Simulation summary

BiKMg (P4/nmm, No. 129), (100)-oriented surface, 12.2 Å thick film
functional: HSE06@PBE
computed bandgap: 0.90 eV
experiment: bulk BiKMg (P4/nmm): band gap = 0.02 eV (single crystal, 5.2 K, scanning tunnelling spectroscopy)

MgO$_4$Sn$_3$ (I4mm, No. 107), 2D sheet, 2 monolayers
functional: PBEsol+D3
computed bandgap: 1.63 eV

marcasite FeTe2 (Pnnm), (010) surface, 15.6 Å film
functional: DFT (LDA)
remark: doubtful
computed bandgap: 0.00 eV
experiment: bulk FeTe2 (Pnnm): band gap = 0.35 eV (electrical transport)

ordered Ga$_{0.5}$Al$_{0.5}$N, (11$\bar{2}$0) slab, slab thickness of about 8 Å
functional: DFT (LDA)
computed bandgap: 2.18 eV

CoSi$_4$Ti (Amm2, No. 38), (010)-oriented surface, 5.2 Å thick film
functional: DFT-r2SCAN
computed bandgap: 0.00 eV

Al$_2$As$_6$Ga$_3$In (P31m, No. 157)
functional: DFT-HSE06
computed bandgap: 1.28 eV

Ca$_4$Cl$_5$F$_3$ (P$\bar{4}$3m, No. 215)
functional: DFT (LDA)
computed bandgap: 5.03 eV

AsB$_6$N$_3$P$_2$ (P31m, No. 157), (10$\bar{1}$0)-oriented surface, 13.0 Å thick film
functional: HSE06@PBE
computed bandgap: 0.68 eV

ordered Si$_{0.5}$Ge$_{0.5}$ (P1, No. 1)
functional: DFT-HSE06
remark: doubtful: the gap is so narrow that the bands may be crossed or inverted
computed bandgap: 0.13 eV
experiment: Si0.5Ge0.5 (alloy, amorphous): optical gap = 1.43 eV (film, hydrogenated a-Si,Ge:H, about 50 at.% Ge, magnetron sputtered, Tauc plot)

CrN$_3$TiZr (Imm2, No. 44), (010)-oriented surface, 8.8 Å thick film
functional: DFT-PBE
computed bandgap: 0.00 eV

Y2O3 (R-3c), (0001) surface, 10.1 Å film
functional: HSE06@PBE
computed bandgap: 3.78 eV
experiment: bulk Y2O3 (Ia-3): band gap = 5.6 eV (approximate value)

OSn (Pmn2$_1$, No. 31), 2D sheet, 3 monolayers
functional: HSE06@PBE
computed bandgap: 2.46 eV
experiment: OSn (P4/nmm): optical gap = 4.2 eV (nanostructure, 1 layer, electron energy-loss onset)